Computed values

According to HSE12, molybdenum monocarbide (Cmcm, orthorhombic) has a softest optical mode frequency at q = 0 (negative if unstable) of 134.3 cm^-1.
At the r2SCAN+D3(BJ) level, Hf3Te2 (I4/mmm, tetragonal) shows a theoretical Eg of 0.0 eV.
At the r2SCAN level, Cd2MgZn3S6 (P1, triclinic) shows a unit-cell parameter a of 6.844 Å, a length of lattice vector b of 6.850 Å, a cell parameter along the c axis of 6.856 Å, a mass per unit volume of 4.035 g cm⁻³ and an average distance from each atom to its closest neighbor of 2.376 Å.
According to PBEsol, trichromium silicide (Fm-3m, cubic) (uniaxial strain ε = +0.8% along [001]) (remark: without LO-TO splitting) has a highest-frequency Γ mode without LO–TO splitting of 389 cm^-1.
At the LDA level, Mg6SSe2Te3 (Pm, monoclinic) ((100) biaxial strain, ε = -1.2%) shows a cell volume per atom of 28 A^3/atom.
Measurements on SrAuSb (P63/mmc) find a volume of 27.40 Å³/atom (diffraction). At the HSE06 level, SrAuSb (P-6m2, hexagonal) shows a cell volume per atom of 28 A^3/atom.
According to MACE-MPA-0 (machine-learned potential), HfZr4 (Immm) has a cell volume per atom of 23 A^3/atom.
According to HSE06, ScNbRuFe (F-43m, cubic) has a formation enthalpy of -0.2 eV atom⁻¹.
At the r2SCAN level, AlBP2 (R3m, rhombohedral) (under +2.4% shear between [1-100] and [0001]) shows an average distance from each atom to its closest neighbor of 2.081 Å, a shortest B nearest-neighbour distance of 1.972 Å and a maximum first-shell bond length around boron of 2.138 Å.
According to GFN1-xTB (tight binding), SnGeSi (P-3m1, trigonal) (under +5.4% shear between [11-20] and [1-100]) (remark: without LO-TO splitting) has a highest-frequency Γ mode without LO–TO splitting of 379 cm^-1.
According to SCAN+rVV10, Ba3Sr3S2Se4 (C2) has a formation enthalpy of -2.4 eV atom⁻¹.
According to HSE06, γ-caesium lead iodide (uniaxial strain ε = -0.8% along [100]) has a softest optical mode frequency at q = 0 (negative if unstable) of 14.82 cm^-1.
According to HSE06+D3, LuHAt2 (P63/mmc, hexagonal) (pressure: 1 GPa) has a softest optical mode frequency at q = 0 (negative if unstable) of 14.13 cm^-1.
At the LDA level, MgMnSn (P4/nmm, tetragonal) shows a theoretical Eg of 0.0 eV.
According to PBEsol, Ni2ScGe2 (I4/mmm, tetragonal) has a resistivity ρ at 300 K of 26 μΩ·cm.
According to r2SCAN, ScCu2InO4 (P-3m1, trigonal) (remark: doubtful) has a c-axis lattice thermal conductivity at 300 K of 26.97 W/m-K.